Computed values

r²SCAN gives Hf2MnIr (Fm-3m) a mean atomic volume of 16.4 Å³ per atom.
PBEsol gives delafossite CuYO2 (R-3m) a mean atomic volume of 15.1 Å³ per atom.
PET-OMat-S (machine-learned potential) gives CaTaIr2Al (I-4m2) a mean atomic volume of 19.5 Å³ per atom.
OFR2 predicts that W2SiC (Imm2) has a mean atomic volume of 12.7 Å³ per atom.
As measured, InAs (F-43m) has a volume of 27.79 Å³/atom (diffraction). PBEsol predicts that wurtzite InAs (P63mc) has a mean atomic volume of 28.2 Å³ per atom.
Measurements on MoMgN2 (P63/mmc) at ambient pressure find a volume of 9.68 Å³/atom (298 K, diffraction). PBEsol gives MoMgN2 (P6_3/mmc) (at p = 6 GPa) a mean atomic volume of 9.4 Å³ per atom.
SevenNet-l3i5+D3(BJ) (machine-learned potential) predicts that V2MgO2F8 (C2/m) has a mean atomic volume of 14.7 Å³ per atom.
LDA predicts that Ga3AlP3As (Pm) has a mean atomic volume of 20.3 Å³ per atom.
SevenNet-0+D3(BJ) (machine-learned potential) predicts that Ga4Se3S (P63mc) (-1.2% biaxial strain in the (0001) plane) has a mean atomic volume of 23.5 Å³ per atom.
In the lab, Cu (Fm-3m) shows a volume of 11.81 Å³/atom (diffraction). r²SCAN predicts that 9R Cu has a mean atomic volume of 11.4 Å³ per atom.
When Cu2As (P4/nmm) is measured, the volume is 14.21 Å³/atom (diffraction). MS1 gives Cu2As (Fm-3m) a mean atomic volume of 14.8 Å³ per atom.
TM predicts that TaPb2O4 (I4/mmm) (at p = 2 GPa) has a mean atomic volume of 15.0 Å³ per atom.
HSE06 predicts that La3Cu2 (Fmmm) has a mean atomic volume of 27.9 Å³ per atom.
HSE12+SOC gives Nb3TaC2As2 (P3m1) a mean atomic volume of 14.0 Å³ per atom.
r²SCAN gives ZnNiV4 (P4/mmm) a mean atomic volume of 12.8 Å³ per atom.
PET-OMat-S (machine-learned potential) predicts that Zn2AgSrSi2 (P-3m1) has a mean atomic volume of 19.8 Å³ per atom.
optB88-vdW predicts that Mg2SiSe4 (Fd-3m) has a mean atomic volume of 23.0 Å³ per atom.
HSE06 gives Cd2Ge2P3Sb (C2) a mean atomic volume of 24.5 Å³ per atom.
PBEsol gives ordered Al0.25Ga0.75P (P3m1) a mean atomic volume of 20.2 Å³ per atom.
PET-MAD-S 1.6 (machine-learned potential) gives Bi3AuCu2Ca6 (Immm) a mean atomic volume of 26.9 Å³ per atom.
Experiment gives CaSO4 (Cmcm) a volume of 12.72 Å³/atom (diffraction). PBEsol predicts that anhydrite (CaSO4) (Cmcm) has a mean atomic volume of 12.6 Å³ per atom.
PET-OMat-S (machine-learned potential) gives ZnGePAs (R3m) a mean atomic volume of 22.2 Å³ per atom.
MACE-MPA-0 (machine-learned potential) gives NiPdIrTa (I-4m2) a mean atomic volume of 14.4 Å³ per atom.
PET-MAD-S 1.6 (machine-learned potential) predicts that SnPb4S4Se (R-3m) has a mean atomic volume of 26.9 Å³ per atom.
As measured, AlCl3 (C2/m) has a volume of 22.09 Å³/atom (diffraction). LDA predicts that AlCl3 (R-3c) has a mean atomic volume of 19.0 Å³ per atom.
Experiment gives unstrained ZnTe (F-43m) a volume of 28.22 Å³/atom (diffraction). PET-MAD-S 1.6 (machine-learned potential) gives ZnTe (P6_422) (uniaxial strain ε = +2.25% along [0001]) a mean atomic volume of 26.2 Å³ per atom.
In the lab, unstrained PbO2 (P42/mnm) shows a volume of 13.88 Å³/atom (diffraction). PBEsol gives PbO2 (I4_1/amd) (+1.5% biaxial strain parallel to (100)) a mean atomic volume of 16.4 Å³ per atom.
PBEsol+D3 gives ordered Cd0.6Hg0.4Se (R3m) a mean atomic volume of 27.9 Å³ per atom.
HSE06 predicts that YHgGa2Al (F222) has a mean atomic volume of 20.1 Å³ per atom.
SevenNet-0 (machine-learned potential) predicts that GaAlBaO4 (P1) has a mean atomic volume of 16.0 Å³ per atom.
r²SCAN predicts that Ca4La3YZn4 (Cm) has a mean atomic volume of 30.1 Å³ per atom.
TM gives PdIn (Pm-3m) (-1% biaxial strain in the (111) plane) a mean atomic volume of 17.0 Å³ per atom.